C4H7CdN3O6S (P-1): calculated and measured properties

Volume. Calculations give 10.32 Å³/atom with r2SCAN+rVV10. In the lab it is 10.89 Å³/atom (298 K, diffraction).